Calculated properties

DFT-r2SCAN gives rhombohedral KScP2O7 in R3 a calculated smallest direct gap of 5.50 eV.
DFT-HSE06 predicts that orthorhombic Ca2SnS4 in Pnma has a calculated smallest direct gap of 3.44 eV.
DFT-HSE06 gives trigonal SrAs2O6 in P-31m a calculated smallest direct gap of 5.95 eV.
DFT-HSE06 gives SmNbO4 in C2/c (remark: 4f levels left out) a calculated smallest direct gap of 5.35 eV. In experiments on SmNbO4 (C2/c), the band gap is 4.95 eV (monoclinic fergusonite, powder, UV-vis diffuse reflectance).